First-principles data

Calculations on Nb₂Al (space group No. 139) with OFR2 yield an atomic volume of 17.1 A^3/atom.
As measured, LuPO4 (I41/amd) has a volume of 11.44 Å³/atom (298 K, diffraction). Calculations on zircon-type LuPO₄ with DFT (PBEsol) yield an atomic volume of 11.4 A^3/atom.
With r2SCAN meta-GGA, we obtain for L10 VPt an electronic DOS in a window of about ±0.2 eV centered on the Fermi energy of 0.623 states/eV per atom and a mean carrier speed at the Fermi energy of 4.926 10⁵ m/s.
Calculations on MoMn₂Si (space group No. 225) with DFT (PBEsol) yield a stiffness matrix element C44 of 128.2 GPa, a ν_VRH of 0.305, a polycrystalline longitudinal sound velocity of 7.402 km/s, a transverse wave speed c_T in a polycrystalline solid of 3.917 km/s and an elastic-constant Debye temperature T_D of 574.3 K.
Calculations on LaInO₃ (space group No. 194) with HSE06 hybrid DFT yield a lattice constant a of 3.825 Å, a c of 12.32 Å, a volumetric mass density of 6.421 g/cm3 and an avg. NN distance r_NN of 2.169 Å.
With PET-MAD-S 1.6 (machine-learned potential), we obtain for Al₄PAs₃ (space group No. 25) a VRH shear modulus G of 41.85 GPa, a Young's modulus (Voigt–Reuss–Hill average) of 104.8 GPa, a ν_VRH of 0.252, a calculated Vickers hardness (empirical relation) of 6.320 GPa, a polycrystalline longitudinal sound velocity of 6.108 km/s and a transverse wave speed c_T in a polycrystalline solid of 3.517 km/s.
With OFR2, we obtain for orthorhombic MoB (biaxially strained by +1% in the (010) plane, cell otherwise fixed) an electronic DOS in a window of about ±0.2 eV centered on the Fermi energy of 0.452 states/eV per atom, a mean carrier speed at the Fermi energy of 5.712 10⁵ m/s, a strain energy of 4.520 meV per atom and an average in-plane stress (σ_xx + σ_yy)/2 (tensile > 0) of 7.069 GPa.
With HSE06 hybrid DFT, we obtain for CsRbCd₂Bi₂ (space group No. 99) a lowest zone-center optical phonon frequency (negative if imaginary) of 13.66 cm⁻¹.
With DFT (PBEsol), we obtain for CaMo₂O₅ (space group No. 11) ((100) biaxial strain, ε = +1.5%) (remark: doubtful: it relaxed to a cell whose proportions differ from the given one's by over 8%) an electronic DOS in a window of about ±0.4 eV centered on the Fermi energy of 0.442 states/eV per atom, a strain energy of 4.301 meV per atom and an average in-plane stress (σ_xx + σ_yy)/2 (tensile > 0) of 3.298 GPa.
Calculations on Al5P2AsN2 (space group I-4m2) with DFT-LDA yield an orientationally averaged effective hole mass (harmonic average) of 0.442 m_0.
With MS-PBEl, we obtain for Y₅AsSb₄ (space group No. 139) an electronic DOS in a window of about ±0.2 eV centered on the Fermi energy of 0.126 states/eV per atom.
With PET-MAD-S 1.6+D3(BJ) (machine-learned potential), we obtain for Na2LiBi (space group P63/mmc) a stiffness matrix element C44 of 13.24 GPa, a ν_VRH of 0.175, a polycrystalline longitudinal sound velocity of 3.322 km/s, a transverse wave speed c_T in a polycrystalline solid of 2.085 km/s and an elastic-constant Debye temperature T_D of 229.7 K.
Calculations on Mo2PtAg (space group Pmm2) with HSE12s yield an electronic DOS in a window of about ±0.2 eV centered on the Fermi energy of 0.459 states/eV per atom and a mean carrier speed at the Fermi energy of 4.811 10⁵ m/s.
Calculations on YZrIr2Al (space group I-4m2) with DFT (PBEsol) yield a compression modulus of 146 GPa.
With HSE06 hybrid DFT, we obtain for Pt₃CdAg (space group No. 10) an electronic DOS in a window of about ±0.4 eV centered on the Fermi energy of 0.407 states/eV per atom and a ΔE_mix vs. R3̄m Pt₃Ag₂ and R3̄m Pt₃Cd₂ of -34.36 meV per atom.
With DFT (PBEsol), we obtain for W₄Nb₂C₃Si₃ (space group No. 156) an E_f of -0.19 eV/atom.
Experimentally, La2Hf2O7 (pyrochlore, Fd-3m) has a static permittivity of 22 (298 K, approximate, 25 nm epitaxial film on Si(001), high frequency, C-V accumulation capacitance). With r2SCAN+D3(BJ), we obtain for pyrochlore La₂Hf₂O₇ an ε(0) of 25.7.
With r2SCAN+D3(BJ), we obtain for VSnS3Se (space group Pm) (remark: without LO-TO splitting) a top zone-centre optical mode of 332 cm⁻¹.
With PBEsol+D3, we obtain for Te₄AsP₃Cl₄ (space group No. 156) (remark: doubtful: it relaxed to a cell whose proportions differ from the given one's by over 8%) an E_f of -0.31 eV/atom.
Calculations on TiNbCN (space group No. 164) with optB88-vdW yield an electronic DOS in a window of about ±0.2 eV centered on the Fermi energy of 0.405 states/eV per atom.
In experiments on Y2S3 (P21/m), the formation enthalpy is -1180 kJ/mol (298 K). With r2SCAN meta-GGA, we obtain for Y₂S₃ (space group No. 12) an E_f of -2.43 eV/atom.
Experiment gives unstrained CrB2 (P6/mmm) a band gap of 0 eV (a metal, no gap). With r2SCAN meta-GGA, we obtain for AlB2-type CrB₂ (biaxially strained by +2.25% in the (112̄0) plane, cell otherwise fixed) a calculated band gap of 0.00 eV.
Calculations on TiAu₂Sn (space group No. 123) with DFT (PBEsol) yield an E_f of -0.31 eV/atom.
With MGGAC, we obtain for CsIrTe₂ (space group No. 166) an electron effective mass of 0.32 m_0.